Relaxed structures from a DFT study of Mo on As's site in As2Se3 (P21/c)

They can include metastable forms and reference structures, such as a clean host or a free molecule. Learned potentials proposed many of the starting structures, and made any amorphous part.

A periodic cell (As23MoSe36, charge +1, atomic moments summing to 1.7 μB), relaxed in r2SCAN+rVV10 with forces of up to 0.12 eV/Å left:
60
Lattice="0 9.9959 0 0.1042 0 12.0943 12.9675 0 0.0064" pbc="T T T"
As 12.42 6.823 0.129
As 3.738 6.757 0.17
As 8.119 6.809 0.182
Se 4.406 8.804 1.209
Se 0.089 8.859 1.209
Se 8.729 8.866 1.226
Se 10.577 2.137 1.335
Se 2.034 2.024 1.482
Se 6.269 2.017 1.537
Se 10.866 5.968 1.8
Se 2.21 5.927 1.88
Se 6.6 5.904 1.88
As 1.636 8.049 2.88
As 5.965 8.008 2.88
As 10.321 8.068 2.866
As 9.187 3.165 2.998
As 0.525 2.899 3.231
As 4.884 3.042 3.286
Se 4.246 0.901 4.207
Se 9.003 1.041 4.236
Se 12.616 0.914 4.291
Se 10.87 4.079 4.567
Se 0.233 7.018 4.588
Se 4.593 6.955 4.603
Se 8.902 7.072 4.595
Se 6.543 3.726 4.929
Se 2.031 3.781 4.886
Mo 10.933 2.092 5.812
As 7.216 1.63 5.857
As 2.705 1.725 5.909
As 1.636 8.229 6.19
As 6.011 8.159 6.198
As 10.329 8.238 6.219
Se 10.972 6.167 7.236
Se 6.652 6.13 7.291
Se 2.294 6.185 7.255
Se 8.842 2.611 7.365
Se 12.647 2.889 7.494
Se 4.146 2.96 7.472
Se 8.794 9.02 7.946
Se 0.124 9.065 7.91
Se 4.477 9.057 7.892
As 12.531 6.947 8.928
As 3.864 6.964 8.927
As 8.221 6.912 8.957
As 2.828 1.967 9.237
As 11.388 1.916 9.311
As 6.867 1.867 9.372
Se 6.499 4.106 10.226
Se 10.737 4.073 10.181
Se 2.317 4.068 10.281
Se 2.474 8.001 10.648
Se 6.796 7.958 10.646
Se 11.124 8.02 10.618
Se 4.622 1.19 10.795
Se 13.04 1.217 10.945
Se 8.495 1.182 10.975
As 9.188 3.324 11.869
As 0.739 3.263 11.966
As 5.021 3.268 12.019

A periodic cell (As23MoSe36, charge -3), relaxed in r2SCAN+rVV10 with forces of up to 0.15 eV/Å left:
60
Lattice="0 9.9959 0 0.1042 0 12.0943 12.9675 0 0.0064" pbc="T T T"
As 8.219 6.744 0.239
As 12.428 6.803 0.243
As 3.84 6.663 0.265
Se 4.514 8.749 1.224
Se 0.282 8.869 1.167
Se 8.692 8.888 1.187
Se 6.195 2.026 1.431
Se 10.588 2.236 1.373
Se 1.832 2.139 1.513
Se 2.267 5.931 1.983
Se 6.725 5.917 2.013
Se 10.926 6.147 2.063
As 10.423 8.388 2.841
As 6.071 8.037 2.941
As 9.138 3.363 3.021
As 1.676 8.072 2.973
As 4.706 3.014 3.122
As 0.376 3.11 3.217
Se 4.137 0.875 4.087
Se 12.494 1.041 4.142
Se 8.857 1.171 4.12
Se 4.675 6.994 4.657
Se 0.166 7.192 4.686
Se 6.275 3.756 4.825
Se 9.223 7.769 4.806
Se 2.043 3.798 4.852
Se 10.438 4.014 4.897
As 7.062 1.674 5.707
As 2.617 1.702 5.838
Mo 10.834 1.678 5.919
As 1.699 8.248 6.315
As 6.126 8.158 6.277
As 10.446 9.311 6.395
Se 2.402 6.112 7.226
Se 6.841 6.075 7.222
Se 12.71 2.613 7.265
Se 8.631 2.774 7.252
Se 11.069 6.198 7.295
Se 4.087 2.793 7.476
Se 4.603 8.94 8.013
Se 8.623 9.153 8.07
Se 0.423 8.979 8.179
As 11.287 1.817 8.907
As 3.962 6.793 8.929
As 8.442 6.898 8.868
As 12.544 6.735 8.95
As 7.146 1.784 9.127
As 2.654 1.854 9.239
Se 10.638 4.035 9.929
Se 6.476 3.959 10.058
Se 2.176 4.015 10.188
Se 6.86 7.727 10.671
Se 2.585 7.824 10.673
Se 11.17 7.925 10.685
Se 4.294 1.092 10.873
Se 12.961 1.139 10.91
Se 8.6 1.161 10.901
As 4.967 3.182 11.816
As 9.274 3.315 11.772
As 0.55 3.2 11.859

A periodic cell (As23MoSe36, atomic moments summing to 2.6 μB), relaxed in r2SCAN+rVV10 with forces of up to 0.16 eV/Å left:
60
Lattice="0 9.9959 0 0.1042 0 12.0943 12.9675 0 0.0064" pbc="T T T"
As 3.731 6.739 0.188
As 8.134 6.766 0.199
As 12.418 6.76 0.181
Se 0.091 8.838 1.182
Se 4.415 8.806 1.185
Se 8.74 8.847 1.206
Se 10.633 2.079 1.409
Se 1.959 2.043 1.496
Se 6.263 2.022 1.462
Se 6.605 5.941 1.919
Se 2.213 5.958 1.926
Se 10.896 5.968 1.92
As 1.626 8.099 2.894
As 5.965 8.06 2.884
As 10.357 8.127 2.863
As 9.246 3.131 3.106
As 0.436 2.989 3.201
As 4.862 3.056 3.179
Se 4.254 0.937 4.16
Se 12.694 0.879 4.178
Se 8.867 0.962 4.25
Se 4.572 7.029 4.605
Se 0.201 7.091 4.611
Se 8.965 7.213 4.646
Se 6.5 3.783 4.835
Se 10.755 3.893 4.803
Se 2.005 3.79 4.861
As 7.132 1.721 5.844
Mo 10.961 1.663 5.859
As 2.713 1.754 5.881
As 5.97 8.236 6.216
As 1.635 8.281 6.213
As 10.349 8.379 6.295
Se 2.281 6.2 7.225
Se 6.645 6.182 7.245
Se 11.03 6.249 7.214
Se 12.665 2.738 7.438
Se 8.689 2.812 7.401
Se 4.162 2.963 7.448
Se 4.454 9.067 7.937
Se 0.177 9.081 7.998
Se 8.781 9.082 8.009
As 3.849 6.938 8.914
As 8.212 6.916 8.933
As 12.557 6.93 8.955
As 7.148 1.878 9.209
As 2.794 1.964 9.205
As 11.396 1.863 9.271
Se 6.587 4.045 10.143
Se 10.787 4.034 10.162
Se 2.259 4.075 10.237
Se 6.805 7.919 10.66
Se 2.461 7.96 10.65
Se 11.125 7.957 10.656
Se 4.422 1.181 10.833
Se 13.049 1.201 10.93
Se 8.616 1.164 10.956
As 5.04 3.235 11.887
As 0.705 3.263 11.946
As 9.282 3.273 11.909

A periodic cell (As23MoSe36, charge +1, atomic moments summing to 1.7 μB), relaxed in r2SCAN+rVV10 with forces of up to 0.10 eV/Å left:
60
Lattice="0 9.9959 0 0.1042 0 12.0943 12.9675 0 0.0064" pbc="T T T"
As 3.777 6.713 0.149
As 12.468 6.76 0.107
As 8.166 6.773 0.16
Se 0.134 8.802 1.181
Se 4.448 8.761 1.184
Se 8.803 8.826 1.196
Se 10.483 2.084 1.366
Se 1.953 1.976 1.506
Se 6.181 2.002 1.578
Se 10.91 5.926 1.785
Se 2.258 5.891 1.87
Se 6.651 5.906 1.876
As 1.677 8.008 2.866
As 6.018 8.009 2.867
As 10.383 8.027 2.851
As 9.137 3.144 3.043
As 0.414 2.82 3.267
As 4.787 3.017 3.327
Se 4.176 0.869 4.243
Se 8.932 1.032 4.292
Se 12.524 0.854 4.361
Se 10.876 4.045 4.566
Se 0.272 6.986 4.578
Se 4.65 6.959 4.596
Se 8.954 7.057 4.589
Se 1.919 3.728 4.908
Se 6.438 3.712 4.961
As 7.162 1.639 5.915
As 2.631 1.687 5.94
Mo 10.856 2.096 5.852
As 1.669 8.206 6.182
As 6.063 8.158 6.2
As 10.38 8.213 6.221
Se 11.03 6.13 7.219
Se 2.367 6.158 7.219
Se 6.727 6.12 7.266
Se 8.791 2.656 7.385
Se 4.051 2.946 7.5
Se 12.556 2.88 7.533
Se 0.178 9.042 7.913
Se 8.859 9.04 7.941
Se 4.524 9.052 7.89
As 3.921 6.943 8.902
As 8.287 6.918 8.934
As 12.59 6.909 8.905
As 11.279 1.904 9.343
As 2.734 1.957 9.267
As 6.755 1.913 9.417
Se 10.664 4.063 10.232
Se 2.216 4.043 10.324
Se 6.398 4.138 10.296
Se 6.85 7.942 10.626
Se 2.516 7.961 10.623
Se 11.177 7.968 10.596
Se 4.559 1.188 10.806
Se 8.388 1.165 10.994
Se 12.937 1.185 10.969
As 9.104 3.294 11.908
As 0.641 3.217 12.008
As 4.927 3.251 12.074

A periodic cell (As47MoSe72, charge +1, atomic moments summing to 1.7 μB), relaxed in r2SCAN+rVV10 with forces of up to 0.11 eV/Å left:
120
Lattice="0.1042 9.9959 12.0943 -0.1042 9.9959 -12.0943 -12.9675 9.9959 -0.0064" pbc="T T T"
Se -2.502 12.055 -10.691
Se -6.482 15.891 -10.256
As -11.378 18.026 -9.259
As -3.869 13.107 -8.987
Se -0.362 10.886 -7.837
Se -4.175 11.007 -7.699
Se -12.798 17.031 -7.531
Se -8.473 16.994 -7.522
Se -6.571 13.813 -7.276
Se -2.289 13.853 -7.32
Mo -2.014 11.652 -6.306
As -6.008 11.809 -6.153
As -10.383 21.749 -6.19
As -2.753 8.315 -5.892
As -11.389 18.247 -5.934
As -7.08 18.234 -5.928
Se -2.079 6.258 -4.88
Se -10.778 16.197 -4.868
Se -6.431 16.192 -4.859
Se -2.115 16.169 -4.865
Se -0.631 12.802 -4.61
Se -4.509 12.934 -4.603
Se -8.922 12.979 -4.597
Se -8.981 22.983 -4.613
Se -4.291 9.11 -4.179
Se -12.888 19.123 -4.201
Se -8.587 19.082 -4.202
Se -4.254 19.084 -4.196
As -4.874 6.973 -3.203
As -0.512 7.016 -3.189
As -9.184 16.967 -3.209
As -4.852 16.975 -3.194
As -0.529 16.956 -3.203
As -10.332 11.97 -2.866
As -10.397 22.018 -2.867
As -6.06 21.972 -2.86
As -6.015 11.962 -2.838
As -1.811 11.813 -2.72
Se -2.317 4.121 -1.896
Se -2.371 14.001 -1.86
Se -10.929 14.086 -1.866
Se -6.588 14.102 -1.88
Se -10.941 24.131 -1.85
Se -6.277 7.975 -1.475
Se -1.935 8.019 -1.471
Se -10.582 17.977 -1.476
Se -6.262 17.989 -1.469
Se -1.935 17.973 -1.477
Se -0.147 1.206 -1.213
Se -8.732 11.199 -1.214
Se -0.078 11.19 -1.153
Se -8.824 21.2 -1.205
Se -4.46 21.195 -1.211
Se -4.545 11.169 -1.114
As -3.832 3.275 -0.19
As -12.465 13.249 -0.16
As -8.115 13.261 -0.163
As -3.856 13.238 -0.09
As -8.16 23.249 -0.146
As -12.451 23.266 -0.132
As -4.863 6.757 0.123
As -0.542 6.775 0.119
As -9.193 16.738 0.12
As -4.85 16.786 0.132
As -0.533 16.765 0.128
As -9.183 26.747 0.113
Se -8.532 8.801 1.175
Se -4.251 8.807 1.191
Se -12.862 18.806 1.186
Se -8.557 18.793 1.169
Se -4.206 18.839 1.184
Se -12.841 28.818 1.164
Se -6.74 22.009 1.44
Se -11.077 12.021 1.455
Se -6.768 12.024 1.472
Se -2.438 12.013 1.482
Se -11.046 22.036 1.459
Se -2.063 5.931 1.834
Se -10.702 15.894 1.847
Se -10.691 25.904 1.84
Se -6.346 15.924 1.862
Se -2.039 15.923 1.858
As -6.961 8.01 2.844
As -2.655 8.04 2.846
As -11.284 18.013 2.844
As -6.983 18.032 2.842
As -2.615 18.05 2.83
As -12.523 13.012 3.148
As -8.175 13.049 3.183
As -3.842 13.016 3.215
As -12.449 23.034 3.197
As -8.116 23.017 3.189
Se -8.803 10.926 4.162
Se -4.436 10.897 4.2
Se -0.073 10.917 4.188
Se -8.68 20.903 4.195
Se -4.056 7.03 4.576
Se -12.702 17.016 4.568
Se -8.381 17.013 4.568
Se -4.023 17.093 4.582
Se -10.846 23.799 4.846
Se -11.017 13.786 4.861
Se -6.596 13.8 4.856
Se -2.252 13.803 4.862
As -5.958 11.744 5.91
As -1.59 11.754 5.909
As -10.22 21.746 5.902
As -2.645 8.235 6.174
As -11.304 18.244 6.163
As -6.988 18.251 6.158
Se -10.66 16.191 7.214
Se -6.333 16.202 7.211
Se -4.563 12.981 7.5
Se -0.196 12.998 7.499
Se -12.811 19.077 7.894
Se -8.49 19.091 7.889
As -9.079 16.971 8.88
As -1.617 11.991 9.215
Se -6.541 14.096 10.229
Se -10.474 17.987 10.612

A periodic cell (As23MoSe36, charge -3), relaxed in r2SCAN+rVV10 with forces of up to 0.15 eV/Å left:
60
Lattice="0 9.9959 0 0.1042 0 12.0943 12.9675 0 0.0064" pbc="T T T"
As 9.301 3.199 0.077
As 3.659 6.806 0.144
As 12.322 6.854 0.134
As 7.998 6.717 0.184
Se 4.399 8.835 1.207
Se 12.858 8.928 1.224
Se 8.593 8.769 1.288
Se 2.166 1.932 1.371
Se 6.234 1.917 1.459
Se 10.769 2.017 1.602
Se 10.839 5.917 1.791
Se 6.422 5.845 1.859
Se 2.091 6.054 1.855
As 1.529 8.225 2.829
As 5.888 7.956 2.903
As 10.16 7.955 2.942
As 4.833 2.897 3.192
As 0.529 3.123 3.153
As 9.809 3.201 3.636
Se 4.169 0.814 4.228
Se 12.688 1.032 4.157
Se 8.818 6.773 4.62
Se 4.458 6.961 4.615
Se 0.199 7.182 4.581
Se 2.201 3.872 4.748
Se 11.66 4.224 4.699
Se 9.059 0.469 4.785
Se 6.552 3.526 4.757
Mo 10.858 2.046 5.657
As 2.646 1.821 5.881
As 7.194 1.551 5.977
As 5.957 8.101 6.205
As 10.165 8.07 6.218
As 1.506 8.389 6.242
Se 8.911 3.018 6.915
Se 2.139 6.277 7.24
Se 6.479 6.017 7.297
Se 12.619 2.736 7.405
Se 4.17 2.975 7.425
Se 10.806 6.002 7.38
Se 8.622 8.911 7.909
Se 4.47 9.066 7.887
Se 12.805 9.082 7.871
As 8.087 6.791 8.949
As 12.369 6.923 8.94
As 3.754 6.964 8.898
As 2.819 1.987 9.193
As 11.365 1.974 9.275
As 7.306 2.067 9.305
Se 2.296 4.077 10.254
Se 6.573 4.068 10.337
Se 10.837 4.088 10.379
Se 2.4 8.04 10.619
Se 10.973 8.01 10.633
Se 4.519 1.118 10.708
Se 6.728 7.919 10.654
Se 0.12 1.183 10.812
Se 8.656 1.176 11.084
As 0.791 3.14 12.02
As 4.897 3.089 11.974

A periodic cell (As47MoSe72, atomic moments summing to 2.6 μB), relaxed in r2SCAN+rVV10:
120
Lattice="0.1042 9.9959 12.0943 -0.1042 9.9959 -12.0943 -12.9675 9.9959 -0.0064" pbc="T T T"
Se -2.487 12.053 -10.681
Se -6.443 15.91 -10.249
As -11.385 18.043 -9.258
As -3.877 13.104 -8.972
Se -0.438 10.881 -7.834
Se -4.208 10.977 -7.76
Se -12.786 17.026 -7.526
Se -8.44 17.02 -7.523
Se -6.583 13.805 -7.267
Se -2.353 13.904 -7.301
Mo -2.127 11.733 -6.166
As -5.982 11.768 -6.196
As -10.397 21.726 -6.201
As -2.691 8.302 -5.9
As -11.39 18.265 -5.933
As -7.045 18.252 -5.925
Se -2.055 6.231 -4.878
Se -10.745 16.205 -4.882
Se -6.393 16.204 -4.867
Se -2.058 16.157 -4.881
Se -4.462 12.911 -4.659
Se -0.407 12.805 -4.607
Se -8.921 12.979 -4.592
Se -8.976 22.953 -4.617
Se -4.23 9.098 -4.185
Se -12.88 19.099 -4.185
Se -8.56 19.08 -4.199
Se -4.197 19.08 -4.19
As -4.822 6.966 -3.204
As -0.479 6.975 -3.193
As -0.488 16.941 -3.211
As -9.158 16.961 -3.216
As -4.806 16.966 -3.201
As -5.959 11.94 -2.857
As -10.318 11.968 -2.852
As -10.376 21.978 -2.869
As -6.035 21.972 -2.88
As -1.709 11.908 -2.822
Se -2.288 4.111 -1.903
Se -6.558 14.083 -1.905
Se -2.321 14.052 -1.864
Se -10.908 24.099 -1.856
Se -10.912 14.073 -1.841
Se -6.23 7.971 -1.479
Se -1.893 7.988 -1.47
Se -10.549 17.963 -1.473
Se -6.214 17.973 -1.475
Se -1.897 17.955 -1.488
Se -0.124 1.197 -1.214
Se -8.698 11.185 -1.225
Se -4.467 11.174 -1.15
Se -0.086 11.189 -1.156
Se -8.765 21.181 -1.22
Se -4.442 21.207 -1.22
As -3.8 3.275 -0.18
As -8.079 13.244 -0.174
As -8.134 23.235 -0.165
As -12.453 13.227 -0.125
As -3.811 13.253 -0.124
As -12.425 23.251 -0.139
As -0.505 6.747 0.124
As -4.822 6.754 0.124
As -9.148 16.727 0.119
As -0.505 16.733 0.118
As -4.799 16.77 0.129
As -9.163 26.738 0.125
Se -12.843 28.797 1.149
Se -8.52 8.805 1.167
Se -4.197 8.814 1.172
Se -12.813 18.792 1.17
Se -8.506 18.789 1.16
Se -4.16 18.828 1.172
Se -6.719 22.007 1.443
Se -11.111 11.99 1.49
Se -6.731 12.022 1.47
Se -2.396 12.031 1.466
Se -11.024 22.018 1.455
Se -2.025 5.932 1.848
Se -10.653 15.889 1.847
Se -6.3 15.922 1.862
Se -2.017 15.911 1.852
Se -10.68 25.915 1.852
As -6.939 8.034 2.834
As -2.612 8.053 2.839
As -11.242 18.008 2.839
As -6.931 18.035 2.836
As -2.563 18.051 2.825
As -12.583 12.953 3.226
As -8.175 13.023 3.178
As -3.802 13.037 3.195
As -12.428 23.019 3.185
As -8.101 23.009 3.188
Se -8.762 10.903 4.17
Se -4.403 10.923 4.183
Se -0.059 10.908 4.183
Se -8.676 20.897 4.197
Se -4.031 7.074 4.572
Se -12.658 17.011 4.565
Se -8.327 17.018 4.568
Se -3.98 17.094 4.578
Se -6.591 13.797 4.844
Se -10.842 23.796 4.848
Se -10.978 13.767 4.855
Se -2.216 13.807 4.857
As -5.931 11.75 5.896
As -1.572 11.752 5.904
As -10.211 21.745 5.907
As -2.594 8.235 6.174
As -11.256 18.233 6.162
As -6.938 18.252 6.166
Se -10.613 16.174 7.206
Se -6.282 16.197 7.209
Se -4.533 12.989 7.485
Se -0.169 12.987 7.492
Se -12.76 19.066 7.894
Se -8.45 19.076 7.895
As -9.044 16.953 8.88
As -1.589 11.984 9.215
Se -6.526 14.094 10.204
Se -10.449 17.965 10.61

A periodic cell (As23MoSe36, charge -1), relaxed in HSE06 with forces of up to 0.12 eV/Å left:
60
Lattice="0 9.9959 0 0.1042 0 12.0943 12.9675 0 0.0064" pbc="T T T"
As 9.293 3.309 0.053
As 12.335 6.875 0.118
As 3.686 6.78 0.166
As 8.018 6.765 0.186
Se 4.388 8.801 1.212
Se 12.922 8.909 1.211
Se 8.598 8.801 1.275
Se 2.025 2.04 1.432
Se 6.257 2.018 1.465
Se 10.734 2.107 1.569
Se 10.832 5.966 1.757
Se 6.477 5.886 1.857
Se 2.123 6.035 1.856
As 1.568 8.163 2.819
As 5.896 7.963 2.896
As 10.173 7.987 2.901
As 0.502 2.869 3.203
As 4.916 2.945 3.267
As 9.696 3.284 3.557
Se 4.239 0.836 4.19
Se 12.475 0.913 4.161
Se 8.835 6.863 4.593
Se 4.504 6.956 4.606
Se 0.242 7.142 4.566
Se 9.094 0.547 4.68
Se 11.448 4.345 4.704
Se 2.068 3.691 4.843
Se 6.625 3.472 4.854
Mo 10.811 2.24 5.609
As 7.213 1.395 5.917
As 2.755 1.698 5.911
As 5.963 8.088 6.2
As 10.178 8.102 6.206
As 1.55 8.301 6.238
Se 8.808 2.721 7.144
Se 2.182 6.23 7.242
Se 6.557 6.058 7.294
Se 12.554 2.802 7.376
Se 10.776 6.07 7.364
Se 4.198 2.897 7.459
Se 8.644 8.947 7.889
Se 4.473 8.995 7.894
Se 12.879 9.031 7.865
As 3.779 6.928 8.9
As 12.376 6.934 8.924
As 8.123 6.861 8.952
As 2.825 1.967 9.222
As 11.333 1.989 9.263
As 7.243 1.975 9.377
Se 2.264 4.043 10.264
Se 6.602 4.081 10.294
Se 10.827 4.094 10.352
Se 2.45 7.988 10.626
Se 11.01 8.012 10.613
Se 6.732 7.921 10.651
Se 4.505 1.191 10.79
Se 13.049 1.202 10.792
Se 8.701 1.252 11.077
As 0.678 3.188 11.929
As 4.999 3.204 11.957

A periodic cell (As23MoSe36, charge -1, net moment 2 μB), relaxed in HSE06 with forces of up to 0.18 eV/Å left:
60
Lattice="0 9.9959 0 0.1042 0 12.0943 12.9675 0 0.0064" pbc="T T T"
As 9.264 3.281 0.039
As 12.339 6.87 0.128
As 3.699 6.769 0.166
As 8.035 6.76 0.189
Se 4.401 8.791 1.21
Se 12.935 8.905 1.212
Se 8.619 8.793 1.28
Se 2.031 1.971 1.403
Se 6.279 1.994 1.459
Se 10.689 2.091 1.599
Se 10.838 5.968 1.775
Se 6.504 5.888 1.87
Se 2.131 6.029 1.853
As 1.573 8.158 2.825
As 5.917 7.97 2.897
As 10.182 7.984 2.918
As 0.513 3.024 3.127
As 4.907 2.951 3.223
As 9.725 3.294 3.533
Se 4.244 0.855 4.187
Se 12.609 1.039 4.162
Se 8.821 6.87 4.599
Se 4.525 6.965 4.61
Se 0.243 7.14 4.569
Se 8.959 0.515 4.74
Se 11.468 4.288 4.715
Se 6.57 3.557 4.84
Se 2.12 3.77 4.783
Mo 10.757 2.081 5.59
As 2.699 1.743 5.852
As 7.165 1.529 5.979
As 5.975 8.111 6.207
As 10.18 8.087 6.216
As 1.564 8.293 6.237
Se 2.189 6.223 7.246
Se 6.569 6.071 7.284
Se 8.65 2.844 7.381
Se 12.486 2.792 7.394
Se 4.163 2.913 7.415
Se 10.807 6.064 7.369
Se 8.657 8.936 7.909
Se 4.466 8.995 7.895
Se 12.895 9.033 7.863
As 3.791 6.923 8.899
As 12.382 6.946 8.938
As 8.138 6.848 8.957
As 2.853 1.936 9.195
As 7.218 1.949 9.35
As 11.32 1.929 9.27
Se 2.304 4.016 10.228
Se 10.802 4.04 10.332
Se 6.595 4.071 10.272
Se 2.463 7.977 10.628
Se 11.014 8.02 10.629
Se 6.744 7.907 10.653
Se 4.543 1.157 10.76
Se 13.048 1.185 10.801
Se 8.669 1.22 11.078
As 0.743 3.167 11.913
As 5.02 3.174 11.936

A periodic cell (As23MoSe36, net moment 1 μB), relaxed in HSE06:
60
Lattice="0 9.9959 0 0.1042 0 12.0943 12.9675 0 0.0064" pbc="T T T"
As 3.819 6.721 0.208
As 8.205 6.795 0.207
As 12.494 6.769 0.218
Se 0.227 8.833 1.173
Se 4.476 8.793 1.178
Se 8.806 8.884 1.169
Se 6.171 2.117 1.447
Se 10.516 2.191 1.408
Se 1.88 2.13 1.466
Se 2.295 5.963 1.931
Se 6.694 5.993 1.924
Se 10.957 6.067 1.964
As 10.452 8.25 2.812
As 1.735 8.086 2.898
As 6.035 8.091 2.87
As 9.2 3.291 3.134
As 0.368 3.006 3.172
As 4.803 3.097 3.196
Se 12.706 0.828 4.134
Se 4.205 0.974 4.134
Se 8.812 1.104 4.225
Se 4.673 7.054 4.594
Se 0.29 7.159 4.614
Se 9.095 7.469 4.657
Se 1.907 3.745 4.858
Se 10.725 3.717 4.891
Se 6.432 3.797 4.856
Mo 10.963 1.335 5.66
As 2.68 1.731 5.856
As 7.08 1.749 5.854
As 6.043 8.231 6.229
As 1.755 8.238 6.251
As 10.361 8.742 6.296
Se 11.066 6.54 7.11
Se 2.401 6.149 7.204
Se 6.77 6.199 7.232
Se 12.329 2.526 7.357
Se 8.546 2.781 7.486
Se 4.087 2.893 7.459
Se 4.534 8.99 7.958
Se 8.745 9.162 8.023
Se 0.397 9.025 8.082
As 3.941 6.869 8.909
As 12.589 6.911 8.914
As 8.324 6.96 8.905
As 2.704 1.943 9.219
As 7.01 1.904 9.224
As 11.252 1.698 9.332
Se 10.724 3.914 10.095
Se 6.416 4.041 10.141
Se 2.143 4.057 10.188
Se 2.556 7.866 10.641
Se 6.887 7.884 10.642
Se 11.23 7.919 10.662
Se 4.281 1.186 10.878
Se 12.991 1.17 10.924
Se 8.464 1.213 10.989
As 0.605 3.258 11.889
As 4.904 3.257 11.878
As 9.207 3.306 11.872

A periodic cell (As23MoSe36, net moment 3 μB), relaxed in HSE06:
60
Lattice="0 9.9959 0 0.1042 0 12.0943 12.9675 0 0.0064" pbc="T T T"
As 3.816 6.731 0.196
As 8.207 6.788 0.209
As 12.493 6.76 0.196
Se 0.192 8.828 1.164
Se 4.484 8.801 1.17
Se 8.827 8.87 1.18
Se 6.168 2.09 1.445
Se 10.546 2.159 1.411
Se 1.857 2.089 1.503
Se 2.295 5.983 1.923
Se 6.697 5.998 1.928
Se 10.958 6.034 1.929
As 10.452 8.199 2.833
As 1.715 8.109 2.88
As 6.039 8.103 2.866
As 9.164 3.186 3.119
As 0.349 3.012 3.209
As 4.772 3.079 3.178
Se 4.194 0.966 4.143
Se 12.615 0.929 4.163
Se 8.778 1.022 4.22
Se 0.298 7.136 4.598
Se 4.671 7.072 4.588
Se 9.063 7.342 4.637
Se 6.406 3.79 4.832
Se 10.644 3.9 4.834
Se 1.94 3.776 4.855
As 7.046 1.734 5.82
Mo 10.846 1.652 5.84
As 2.634 1.742 5.851
As 6.043 8.234 6.23
As 1.73 8.258 6.226
As 10.387 8.49 6.318
Se 2.368 6.176 7.207
Se 6.731 6.185 7.232
Se 11.088 6.36 7.17
Se 12.565 2.679 7.438
Se 8.595 2.776 7.399
Se 4.05 2.9 7.461
Se 4.524 9.005 7.946
Se 0.293 9.055 8.004
Se 8.801 9.076 8.031
As 3.926 6.886 8.9
As 8.272 6.911 8.93
As 12.632 6.929 8.928
As 2.701 1.931 9.226
As 7.087 1.863 9.21
As 11.329 1.846 9.284
Se 6.491 4.011 10.115
Se 10.732 4.011 10.147
Se 2.162 4.04 10.224
Se 2.554 7.894 10.636
Se 11.232 7.928 10.644
Se 6.876 7.886 10.659
Se 4.331 1.178 10.847
Se 12.962 1.189 10.941
Se 8.543 1.195 10.965
As 4.951 3.241 11.849
As 0.621 3.253 11.925
As 9.224 3.301 11.885

A periodic cell (As23MoSe36, charge +3), relaxed in DD-RSH-CAM:
60
Lattice="0 9.9959 0 0.1042 0 12.0943 12.9675 0 0.0064" pbc="T T T"
As 3.737 6.752 0.15
As 12.473 6.832 0.126
As 8.121 6.841 0.161
Se 0.111 8.846 1.22
Se 4.383 8.772 1.218
Se 8.756 8.856 1.246
Se 10.521 2.133 1.398
Se 1.934 2.058 1.466
Se 6.333 2.083 1.587
Se 2.209 5.927 1.844
Se 6.6 5.934 1.83
Se 10.874 5.971 1.752
As 1.665 8.019 2.868
As 5.957 7.996 2.872
As 10.341 8.031 2.851
As 9.195 3.143 3.085
As 0.521 3.042 3.156
As 4.913 3.056 3.326
Se 4.284 0.905 4.186
Se 12.431 1.085 4.197
Se 9.064 1.058 4.344
Se 10.962 4.356 4.567
Se 4.626 6.949 4.6
Se 0.274 7.008 4.577
Se 8.947 7.049 4.591
Se 2.026 3.718 4.885
Se 6.554 3.705 4.974
Mo 10.93 2.354 5.638
As 2.715 1.646 5.855
As 7.213 1.629 5.928
As 6.018 8.144 6.2
As 1.688 8.155 6.191
As 10.375 8.186 6.212
Se 8.958 2.653 7.225
Se 2.326 6.133 7.264
Se 6.678 6.145 7.302
Se 10.973 6.149 7.28
Se 12.319 2.798 7.465
Se 4.092 2.855 7.464
Se 0.167 9.023 7.865
Se 4.471 9.019 7.872
Se 8.848 9.029 7.902
As 3.878 6.944 8.922
As 8.232 6.964 8.942
As 12.579 6.956 8.921
As 2.895 1.841 9.271
As 11.126 1.811 9.462
As 6.828 1.964 9.45
Se 10.692 4.038 10.227
Se 2.312 3.918 10.279
Se 6.473 4.168 10.337
Se 2.494 7.974 10.628
Se 6.827 7.997 10.631
Se 11.175 7.988 10.603
Se 4.815 1.182 10.753
Se 12.903 1.174 10.913
Se 8.489 1.212 11.029
As 0.66 3.222 11.911
As 9.142 3.349 11.933
As 5.037 3.267 12.077

A periodic cell (As23MoSe36, charge +2, net moment 1 μB), relaxed in DD-RSH-CAM with forces of up to 0.13 eV/Å left:
60
Lattice="0 9.9959 0 0.1042 0 12.0943 12.9675 0 0.0064" pbc="T T T"
As 12.461 6.822 0.137
As 3.742 6.754 0.158
As 8.125 6.84 0.166
Se 0.103 8.846 1.216
Se 4.396 8.777 1.215
Se 8.753 8.864 1.232
Se 10.548 2.137 1.387
Se 1.968 2.073 1.484
Se 6.294 2.095 1.551
Se 6.604 5.94 1.838
Se 10.868 5.99 1.773
Se 2.214 5.942 1.853
As 10.344 8.065 2.848
As 1.651 8.034 2.873
As 5.966 8.007 2.871
As 9.159 3.098 3.055
As 0.541 3.051 3.2
As 4.898 3.062 3.306
Se 4.314 0.91 4.189
Se 12.482 1.121 4.195
Se 9.008 1.016 4.321
Se 10.806 4.317 4.572
Se 0.266 7.01 4.578
Se 4.628 6.972 4.602
Se 8.94 7.11 4.596
Se 2.087 3.744 4.891
Se 6.553 3.731 4.943
Mo 10.79 2.316 5.65
As 2.751 1.673 5.864
As 7.205 1.673 5.925
As 1.664 8.167 6.196
As 6.014 8.162 6.208
As 10.381 8.209 6.23
Se 8.876 2.669 7.342
Se 2.324 6.144 7.258
Se 6.678 6.157 7.295
Se 10.96 6.151 7.267
Se 12.422 2.485 7.415
Se 4.144 2.871 7.472
Se 0.148 8.985 7.896
Se 4.47 9.022 7.883
Se 8.843 9.025 7.92
As 3.873 6.941 8.918
As 12.567 6.903 8.924
As 8.235 6.952 8.945
As 2.898 1.877 9.264
As 11.205 1.844 9.418
As 6.851 1.899 9.443
Se 10.732 4.048 10.221
Se 2.32 3.966 10.258
Se 6.498 4.129 10.269
Se 2.49 7.961 10.63
Se 6.827 7.986 10.632
Se 11.179 7.973 10.602
Se 4.721 1.202 10.809
Se 12.967 1.201 10.922
Se 8.481 1.214 11.043
As 0.707 3.24 11.921
As 9.171 3.346 11.91
As 5.032 3.295 12.028
